First-principles data

MoTa2Ti2 (P-1)
functional: HSE12s
calculated energy band gap: 0.0 eV

Al2LaSc (Fm-3m)
functional: PET-OMAD-S (machine-learned potential)
bulk modulus B_0: 62 GPa

AgIr2La2 (Immm), lattice parameters set to La2Ir2Cu values
functional: PBEsol
electron-phonon resistivity at 300 K: 46 μΩ cm

MgO4 (P2/m)
functional: r2SCAN+D3(BJ)
average DOS within approximately ±0.2 eV of the Fermi level: 0.509 states/eV per atom

Al2Sr (I41/amd)
functional: PET-MAD-S 1.6 (machine-learned potential)
ΔH_f: -0.3 eV per atom

Ag3PS4 (P-43m), +1.5% (111) biaxial strain
functional: SOGGA11
cell volume per atom: 25 Å³/atom
measured: unstrained Ag3PS4 (Pmn21): volume 21.32 Å³/atom (diffraction)

ordered Mg0.5Cd0.5S0.25Te0.75 (Cm), -3.6% (001) biaxial strain, out-of-plane dimension fixed
functional: r2SCAN
wavenumber of the lowest-lying optical phonon at the Brillouin zone centre (negative if imaginary): 25.90 cm^-1
relative permittivity ε_r (electronic contribution, averaged over directions): 5.802
mean long-wavelength refractive index: 2.409

Ca2GaNRu (P4/mmm)
functional: PBEsol
wavenumber of the lowest-lying optical phonon at the Brillouin zone centre (negative if imaginary): -37.19 cm^-1

MgScZr2 (P4mm)
functional: r2SCAN
calculated energy band gap: 0.0 eV

Br2KLi4N (R-3m)
functional: PBEsol
ΔH_f: -1.0 eV per atom

CS2 (R-3c), at 2 GPa
functional: r2SCAN+D3(BJ)
cell volume per atom: 22 Å³/atom

O2ScY (R-3m)
functional: PBEsol
remark: without LO-TO splitting
top zone-centre optical mode: 637 cm^-1